DFT results

Mo$_{2}$Ru$_{3}$Ni [#156] by DFT-PBEsol -> elastic constant C33 524.9 GPa, elastic constant C44 125.4 GPa, Poisson's ratio (Hill average) 0.317, longitudinal speed of sound in a polycrystal 6.354 km/s, transverse speed of sound in a polycrystal 3.291 km/s, elastic Debye temperature 459.6 K
HfZrSnSe$_{5}$Te [#8] by r2SCAN+D3(BJ) -> mean distance from Hf to its 6 nearest neighbours 2.680 Å, mean distance from Zr to its 6 nearest neighbours 2.737 Å
SiBr$_{4}$ [#217] by HSE06+D3 -> volume 44.2 Å³ per atom [expt.: SiBr4 (P21/c): volume 33.91 Å³/atom (147 K, diffraction)]
Na$_{2}$ThAu$_{2}$Se$_{4}$ [#12] by PET-MAD-S 1.6 (machine-learned potential) -> energy of formation -1.16 eV per atom
Cs$_{2}$PbSb$_{2}$ [#72] by DFT-r2SCAN -> energy of formation -0.45 eV per atom
Fr$_{2}$BaSrF$_{6}$ [#225] by PBEsol+SOC (remark: doubtful: it includes the strain energy of another functional's geometry) -> energy of formation -3.35 eV per atom
TaAu [#67] by DFT-HSE06 -> transverse speed of sound in a polycrystal 1.458 km/s, elastic Debye temperature 189.0 K
Na2HgSe2 [I4/mmm] by DFT-r2SCAN -> static permittivity 7.1
LaCu$_{2}$B$_{2}$C [#139], on the lattice of LaIr2B2C by r2SCAN+SOC -> density of states within about 0.2 eV of the Fermi level 0.425 states/eV per atom
CaYTeSe [#160] by DFT-PBEsol (remark: without LO-TO splitting) -> top optical phonon 202 cm⁻¹
Ba3S2Se [P-3m1], on the lattice of Pb3S2Se by DFT-r2SCAN -> theoretical band gap 1.98 eV
InAl4SbAs4 [Imm2], +1.5% biaxial strain in the (001) plane, other dimensions held by DFT-PBEsol -> lowest optical phonon at the zone centre (negative if imaginary) 51.10 cm⁻¹